Calculated properties

crystal; symmetry; method; result; measured
C13H9ClOS; P21; r²SCAN + spin-orbit coupling; "valence spin splitting 0.00 meV; conduction spin splitting 0.00 meV"; -
MnNa5O4; Pmn21; r²SCAN+U shifted to the HSE06 gap; "onset of direct absorption at 1 per μm 3.05 eV; computed onset above band gap 0.01 eV; onset of direct absorption at 10 per μm 3.12 eV; direct absorption at 589 nm 0.00 per μm; efficiency of an ideal solar cell 0.5 μm thick by direct absorption 3.9 %"; -
CrB-type GaSc; -; r²SCAN; volume 20 Å³/atom; volume = 19.98 Å³/atom (diffraction)
Zn2NiMg2; Ibam; r²SCAN; states at the Fermi level 0.28 per eV per atom; -
Zr2Sc; C2/c; r²SCAN; "interband ε2 (3 eV) 14; interband ε2 (5 eV) 7.5"; -
C6H4LiNO3; C2/c; r²SCAN+rVV10; computed least direct gap 3.09 eV; -
ZnAu2Mn; P4/mmm; r²SCAN; magnetic moment 0.0 μB/atom; ZnAu2Mn (B2, Pm-3m): saturation moment per atom = 1.15 μB
Y8AsTe4S3; R-3m; r²SCAN+rVV10; "nearest neighbours (Y–S) 2.76 Å; nearest neighbours (Y–As) 2.80 Å; nearest neighbours (Y–Te) 3.10 Å"; -